Simulation summary

Within HISS, monoclinic Ga₃Mg₆Si₂Ge [C2] is found to have a volume of 19.4 Å³/atom.
tetragonal Mo₁₀ScLa [I4/mmm] was studied in optB88-vdW (remark: doubtful: it includes the strain energy of another functional's geometry), where its energy of mixing from ScMo5 and LaMo5 in the P4/mmm structure equals 13.88 meV/atom.
rhombohedral ZnBeSeTe [R3m] was studied in DFT-PBEsol, where its calculated smallest direct gap equals 1.419 eV.
Within MACE-MPA-0 (machine-learned potential), tetragonal CuNbBaAs₂ [I-4m2] is found to have a volume of 22.9 Å³/atom.
2H-Au (uniaxial strain ε = +1% along [11-20]) was studied in r2SCAN+D3(BJ), where its volume equals 17.3 Å³/atom. In the lab, unstrained Au (P63/mmc) shows a volume of 17.77 Å³/atom (diffraction).
Within DFT-PBEsol, hexagonal Zn₂IrGe [P6₃/mmc] is found to have an elastic constant C33 of 261.7 GPa, an elastic constant C44 of 44.32 GPa, a Poisson's ratio (Hill average) of 0.337, a longitudinal speed of sound in a polycrystal of 4.613 km/s, a transverse speed of sound in a polycrystal of 2.286 km/s and an elastic Debye temperature of 308.1 K.
Within AM05, B2 FeSi (pressurized to 9 GPa) is found to have a density of states within about 0.2 eV of the Fermi level of 0.360 states/eV per atom and a mean Fermi velocity of 2.023 10⁵ m/s.
La2InGe [Fm-3m] was studied in rMS-RPBEl, where its volume equals 28.5 Å³/atom.